Simulation summary

Within HSE06, HgCd3Ta4O14 (space group R-3m) is found to have a volume of 12.8 Å³ per atom.
Au3Zn (space group Cmce) was studied in r2SCAN, where its volume equals 16.6 Å³ per atom. As measured, it has a volume of 16.26 Å³/atom (diffraction).
MnNi₁₂Ga₂Sb (space group I4/mmm) was studied in r2SCAN, where its volume equals 11.5 Å³ per atom.
Within r2SCAN, PrB₄ (space group P4/mbm) is found to have a volume of 11.0 Å³ per atom.
Within HSE06+D3, RbGeBr₃ (space group R3m) is found to have a volume of 33.2 Å³ per atom. In experiments on RbGeBr3 (Pna21), the volume is 34.80 Å³/atom (diffraction).
Pd₅AgSe (space group P4/mmm) was studied in r2SCAN, where its volume equals 16.2 Å³ per atom.
HfSnS₃ (space group Pnma) was studied in r²SCAN+rVV10, where its volume equals 22.1 Å³ per atom. Experiment gives it a volume of 23.42 Å³/atom (diffraction).
Within r2SCAN, PdAu₉Ta₁₂N₁₀ (space group Pm) is found to have a volume of 13.3 Å³ per atom.